First-principles data

- CuAl3Si2O10 (space group Pca21): r2SCAN incompressibility 161 GPa
- quartz-type BAsO4 (space group P3121): r2SCAN incompressibility 87 GPa; vs observed: BAsO4 (I-4): bulk modulus 49 GPa (powder, high-pressure X-ray diffraction)
- PdTe3 (space group P-3m1): r²SCAN+rVV10 incompressibility 52 GPa
- Cs3SiF7 (space group P4/mbm): r2SCAN incompressibility 27 GPa
- RbBa4TaNb12O22 (space group I4mm): r2SCAN incompressibility 160 GPa
- Li2CuAl (space group F-43m): r2SCAN incompressibility 58 GPa
- Fe6AlGe (space group P4/mmm): r2SCAN incompressibility 159 GPa
- Mn8Ir9Au5Al4 (space group P4/mmm): r2SCAN incompressibility 180 GPa
- Ba3Ir4Ge16 (space group I4/mmm): r²SCAN+rVV10 incompressibility 96 GPa
- YCo2Al (space group Pmma): r2SCAN incompressibility 97 GPa
- LiAl7O2N6 (space group P-3m1): r2SCAN incompressibility 175 GPa
- Tb3Pd3Ga8 (space group Imm2): r2SCAN incompressibility 101 GPa